formula	space group	case	lab value	functional	remark	result
orthorhombic SnGeSe2	Cmc2_1, No. 36	+2.4% equibiaxial strain in (100), other strain components zero	-	rev-vdW-DF2	-	calculated smallest valence-to-conduction band gap at the same k-point 0.453 eV
W2MoS6	-	sheet, +0.5% biaxial strain in its plane	-	GFN1-xTB (tight binding)	-	hole eff. mass (directional harmonic avg.) 1.093 m_e; total energy per atom referenced to zero strain 0.602 meV atom⁻¹; average in-plane stress (tensile positive) 0.626 N/m
Ta3NbN4	C2/m	-	-	PET-OMat-S (machine-learned potential)	-	arithmetic mean of the Voigt and Reuss shear moduli 178.2 GPa; aggregate Young's modulus Y (VRH) 456.0 GPa; frequency of the highest optical mode at Γ in the computed cell 638.9 cm-1; relative energy E_rel (reference: Imm2 ordering) -0.585 meV atom⁻¹; ν_VRH 0.279; isotropic aggregate VP 6.613 km/s
orthorhombic Co3Cu3Sn2	Pmm2, No. 25	uniaxially strained by -2.25% along [010], zero transverse strain	-	MACE-MPA-0 (machine-learned potential)	-	total energy per atom referenced to zero strain 4.344 meV atom⁻¹; σ (uniaxial, tension positive) -4.772 GPa
tetragonal Hf2Ag	I4/mmm, No. 139	fixed Hf2Cu cell	-	DFT (PBEsol)	-	DOS near EF (about ±0.2 eV) 0.383 states/eV per atom; mean Fermi speed 4.931 10⁵ m/s
rhombohedral AlBP2	R3m, No. 160	-	-	PET-OMat-S (machine-learned potential)	-	atomic volume 16 Å3/atom
delafossite PdCoO2	R-3m	-	a = 2.83, c = 17.745 Å (3R delafossite, powder X-ray diffraction)	DFT (PBEsol)	-	D_calc 8.132 g/cm3; mean distance to the closest neighbouring atom 1.909 Å; unit-cell parameter a 2.814 Å; lattice constant c 17.63 Å; average nearest-neighbor distance at the 2-coordinate Pd site 1.983 Å
rhombohedral BiAlO3	R3c	+2.4% uniaxial strain along [0001], other dimensions held	-	PET-MAD-S 1.6 (machine-learned potential)	-	total energy per atom referenced to zero strain 4.537 meV atom⁻¹; σ (uniaxial, tension positive) 5.379 GPa
monoclinic Ga5AlN6	Cm, No. 8	-1.2% [010] uniaxial strain	-	DFT-LDA	-	hole eff. mass (directional harmonic avg.) 0.486 m_e
hexagonal ZnSnN2	P-6m2, No. 187	-	-	r²SCAN+D3(BJ)	-	atomic volume 15 Å3/atom
trigonal TaCrN2	P3m1, No. 156	-	-	MACE-MPA-0 (machine-learned potential)	-	formation energy -0.7 eV/atom
trigonal Ge2SbGaTe5	P3m1, No. 156	-	-	DFT (PBEsol)	doubtful: it includes the strain energy of another functional's geometry	formation energy -0.1 eV/atom
tetragonal Mg2Co3Ni3C2	P4mm, No. 99	-	-	DFT (PBEsol)	-	DOS near EF (about ±0.2 eV) 0.604 states/eV per atom
trigonal Mo3ReS6Se2	P3m1, No. 156	-	-	PBE+D3(BJ)	-	atomic volume 18 Å3/atom
Y2O3	R-3c	on the lattice of In2O3	unstrained Y2O3 (Ia-3): band gap = 5.6 eV (approximate value)	hybrid DFT (HSE06)	-	calculated bandgap 6.4 eV
hexagonal Lu3CuS3Te2	P-62m, No. 189	under biaxial strain of -3% in the (10-10) plane	-	DFT (PBE)	-	atomic volume 35 Å3/atom
tetragonal TiCu	P4/nmm, No. 129	-4.5% equibiaxial strain in (001), other strain components zero	-	DFT-LDA	-	mean distance to the closest neighbouring atom 2.456 Å; d_min(Cu–first shell) 2.407 Å; longest Cu–X distance (X = first-shell neighbor) 2.687 Å
TlGeN2	P63/mmc	-	-	DFT (PBEsol)	-	atomic volume 16 Å3/atom
orthorhombic Ta3Nb3Sn2	Pmm2, No. 25	+2% [100] uniaxial strain	-	DFT (PBEsol)	-	unit-cell parameter a 5.305 Å; b-axis length 5.297 Å; lattice constant c 5.216 Å; D_calc 12.00 g/cm3; mean distance to the closest neighbouring atom 2.683 Å; d_min(Nb–first shell) 2.578 Å
tetragonal PbAl2TiO6	P4/mmm, No. 123	-	-	TPSS	-	hole eff. mass (directional harmonic avg.) 0.384 m_e
monoclinic Ti3PtSi4	Pm, No. 6	-	-	DFT (r2SCAN)	-	atomic volume 15 Å3/atom
orthorhombic GeSi7	Amm2, No. 38	at a pressure of 3 GPa	-	HSE06@PBE	-	calculated bandgap 1.0 eV
8H-ZnS	-	-	volume = 19.71 Å³/atom (8-layer polytype, diffraction)	DFT-LDA	-	atomic volume 19 Å3/atom
PbMgO2	P4mm	-	-	rev-vdW-DF2	-	atomic volume 18 Å3/atom